First-principles data

Within SevenNet-0 (machine-learned potential), LiCdAlS3 (Cm, no. 8) is found to have a cell volume per atom of 21.8 Å3/atom.

Within optB88-vdW, Ag2InSnSb2 (R3m) is found to have a DOS near E_F (about ±0.2 eV) of 0.427 states/eV per atom.

Within SevenNet-0+D3(BJ) (machine-learned potential), Rb2CaMgF6 (Fm-3m, no. 225) (at 4.5 GPa) (remark: without LO-TO splitting) is found to have a maximum zone-center phonon frequency (no LO-TO splitting) of 516 1/cm.

TaTe2H (R3m, no. 160) was studied in rVV10, where its bulk modulus K equals 44 GPa.

MgAsPN4 (Cc, no. 9) was studied in HSE06 hybrid DFT, where its theoretical band-gap energy equals 4.12 eV.

Within rVV10, GeSb2Se4 (R-3m, no. 166) (uniaxial ε_[0001] = -2.25%, ε_⊥ = 0) is found to have an energy difference ΔE with respect to the unstrained lattice of 2.413 meV atom⁻¹ and a σ (uniaxial, tension positive) of -1.348 GPa.

SnPb3STeSe2 (Pmm2, no. 25) (uniaxially strained by -1% along [100]) was studied in PET-OMat-S (machine-learned potential), where its cell volume per atom equals 30.4 Å3/atom.

Hf6CNO (P312) (-3% uniaxial strain along [1-100]) was studied in r2SCAN meta-GGA, where its DOS near E_F (about ±0.2 eV) equals 0.610 states/eV per atom, its energy difference ΔE with respect to the unstrained lattice equals 12.49 meV atom⁻¹ and its σ (uniaxial, tension positive) equals -8.474 GPa.

Within HSE06+D3(BJ), BiAsTe (C2/m, no. 12) (at 1 GPa) is found to have a theoretical band-gap energy of 0.00 eV.

WFe (Cmmm, no. 65) was studied in HSE06 hybrid DFT (remark: without LO-TO splitting), where its maximum zone-center phonon frequency (no LO-TO splitting) equals 287 1/cm.

TiZrGe (P4/nmm) was studied in DFT (PBEsol), where its bulk modulus K equals 120 GPa.

Within DFT (PBEsol), InGa2AlN2As2 (Pm, no. 6) (at 4 GPa) is found to have a minimum optical phonon frequency ω_min at the Γ point (imaginary modes negative) of 42.98 1/cm.

Hf2TiMnAl3 (P6mm, no. 183) (uniaxially strained by +1% along [11-20]) was studied in MACE-MPA-0 (machine-learned potential), where its cell volume per atom equals 17.2 Å3/atom.

ZnSnBi2 (I-42d, no. 122) was studied in HSE06 hybrid DFT, where its bulk modulus K equals 39 GPa.

Zr2TiMnAl3 (P6mm) was studied in DFT (PBEsol), where its net magnetization equals 0.20 Bohr magnetons per atom.

In7Pb2 (P-31m) was studied in r2SCAN meta-GGA, where its cell volume per atom equals 27.5 Å3/atom.

Within DFT (PBEsol), strontium digermanide (I41/amd, no. 141) is found to have a heat of formation of -0.52 eV per atom.

Within HSE06 hybrid DFT, Sc2Mg (Cmcm, no. 63) (remark: without LO-TO splitting) is found to have a maximum zone-center phonon frequency (no LO-TO splitting) of 261 1/cm.

Within rSCAN, rock-salt ZrC (Fm-3m) is found to have a cell volume per atom of 13.0 Å3/atom. Experimentally, it has a volume of 12.98 Å³/atom (298 K, diffraction).

Within DFT-LDA, HfAg5 (P-62m, no. 189) is found to have a theoretical band-gap energy of 0.00 eV.

nickel monoboride (P21/m, no. 11) was studied in PBEsol+DMFT, where its largest local d moment surviving at long times in the paramagnet equals 0.052 μ_B, its instantaneous d-shell moment (maximum over sites) equals 1.055 μ_B and its mass enhancement factor equals 1.167.

Within PET-OMat-S (machine-learned potential), HfZr3Ni2 (P4mm) is found to have a cell volume per atom of 18.4 Å3/atom.

Within DFT (PBEsol), Cu2Al2SeSTe2 (C2) (remark: without LO-TO splitting) is found to have a maximum zone-center phonon frequency (no LO-TO splitting) of 380 1/cm.

Within DFT-LDA, HfRuI6 (P-31m, no. 162) (biaxially strained by -0.75% in the (0001) plane) is found to have a cell volume per atom of 32.7 Å3/atom.